First-principles data

We ran GLLB-SC on ferruccite (NaBF4) (space group Cmcm, #63) (uniaxial ε_[001] = +2.4%, ε_⊥ = 0) and found that its calculated minimum direct energy gap is 14.62 eV.
We ran HSE06 hybrid DFT on K2Ti4O9 (space group C2/m, #12) and found that its calculated minimum direct energy gap is 4.975 eV. In the lab, it shows a band gap of 3.54 eV (optical absorption edge).
When SiO2 (space group Ia-3d, #230) (biaxially strained by +1.5% in the (111) plane) is calculated with DD-PBE0, the calculated minimum direct energy gap is 10.58 eV. Experimentally, unstrained SiO2 (P42/mnm) has an optical gap of 8.75 eV (single crystal, 290 K, optical absorption threshold).
We ran HSE06+D3 on Ta2O5 (space group P-1, #2) and found that its calculated minimum direct energy gap is 5.189 eV. As measured, Ta2O5 (Amm2) has a band gap of 4.0 eV (powder, diffuse reflectance).
We ran r2SCAN meta-GGA on ScB3N4 (space group Cm) and found that its calculated minimum direct energy gap is 1.444 eV.
When C3I6 (space group P-1, #2) (at the lattice parameters of C3Br6) is calculated with vdW-DF2, the calculated minimum direct energy gap is 0.555 eV.
We ran DFT-LDA on SnAs4Se7 (space group P-3m1, #164) (under uniaxial strain of -1.2% in the [11-20] direction) and found that its calculated minimum direct energy gap is 0.329 eV.
When CuZnScO3 (space group P3m1, #156) is calculated with v2-sregTM, the calculated minimum direct energy gap is 0.341 eV.
When Cs2AuH5 (space group I4mm) (-1% biaxial strain in the (001) plane) is calculated with HSE03, the calculated minimum direct energy gap is 2.103 eV and the harmonic mean of the directional hole effective masses is 1.419 m₀.
When Mg2Cd4Se4TeS (space group Cm, #8) is calculated with DFT-LDA, the calculated minimum direct energy gap is 0.968 eV.
When YbFCl (space group P4/nmm, #129) is calculated with r2SCAN meta-GGA (remark: doubtful: two programs disagree under PBEsol; 4f levels left out), the calculated minimum direct energy gap is 6.584 eV.
We ran HSE06@PBE on CdZnS2 (space group P-4m2, #115) and found that its calculated minimum direct energy gap is 2.493 eV.
When LiLa2NbO6 (space group P2_1/c, #14) is calculated with HSE06 hybrid DFT, the calculated minimum direct energy gap is 5.246 eV.
We ran DSH on Ag3InP2O8 (space group C2/m, #12) and found that its calculated minimum direct energy gap is 4.731 eV.
When CTe2 (space group P4_2/mnm, #136) (at 2 GPa) is calculated with HSE06 hybrid DFT, the calculated minimum direct energy gap is 0.954 eV.
We ran HSE06+D3 on Ga4Se3S (space group P6_3mc, #186) (at 6 GPa) and found that its calculated minimum direct energy gap is 2.148 eV.
We ran HSE06 hybrid DFT on YNaGe2S4 (space group P2/m, #10) and found that its calculated minimum direct energy gap is 1.807 eV.
When RbMg4As3 (space group P4/mmm) (on the lattice of RbMg4Sb3) is calculated with DD-RSH-CAM, the calculated minimum direct energy gap is 1.896 eV.
We ran rVV10 on CaMn2O8 (space group P-3m1) and found that its calculated minimum direct energy gap is 1.454 eV.
We ran evGW0@PBEsol on Al4CO4 (space group Cmc21) and found that its calculated minimum direct energy gap is 6.139 eV.
When C14H4S12 (space group P-1, #2) is calculated with r2SCAN meta-GGA, the calculated minimum direct energy gap is 1.226 eV.
When C6H7N3O3 (space group P2_1/c, #14) (biaxially strained by -0.8% in the (001) plane) is calculated with DFT-LDA, the calculated minimum direct energy gap is 3.013 eV.
We ran M06-2X on La3TaS7 (space group Cmcm, #63) (biaxially strained by +3% in the (001) plane) and found that its calculated minimum direct energy gap is 4.382 eV.
When CaV2O2F8 (space group C2/m, #12) (at 1 GPa) is calculated with LDA+U, the calculated minimum direct energy gap is 3.491 eV.